Calculations on PdGe [Pmma] with DFT (PBE) yield a mean atomic volume of 18.2 Å³/atom. When PdGe (Pnma) is measured, the volume is 15.75 Å³/atom (diffraction).
Calculations on cubic AlP (-2.4% biaxial strain in the (110) plane) with PBE+D3(BJ) yield a calculated smallest valence-to-conduction band gap at the same k-point of 3.295 eV. When unstrained AlP (F-43m) is measured, the smallest direct gap is 3.6 eV (298 K).
Calculations on Ba2PbBi2 [Cmc21] with PBE0@PBE (remark: doubtful: the step to a band edge, which was taken from another method's bands, may not hold here) yield a calculated VBM–CBM gap of 0.97 eV.
Calculations on WRe7 [Pmmm] with DFT (PBEsol) yield a mean density of states in a window of roughly ±0.2 eV centred on E_F of 0.804 states/eV per atom.
Calculations on Bi2FeAlO6 [Pmm2] with rev-vdW-DF2 (remark: not the ground state; doubtful) yield a hole conductivity effective mass (directional harmonic mean) of 7.999 m_0.
Calculations on Ba2PbO4 [Pbam] with DFT (PBE) yield a mean atomic volume of 18.4 Å³/atom. Measurements on Ba2PbO4 (I4/mmm) find a volume of 17.44 Å³/atom (diffraction).
With PBE+U, we obtain for AgMnNbO4 [P4122] a highest spin moment of any atom of 4.590 μ_B.
With DFT (PBEsol), we obtain for PdAgCu2 [P4/mmm] (-0.75% biaxial strain in the (001) plane) a strain perpendicular to the (001) plane of 1.302 %.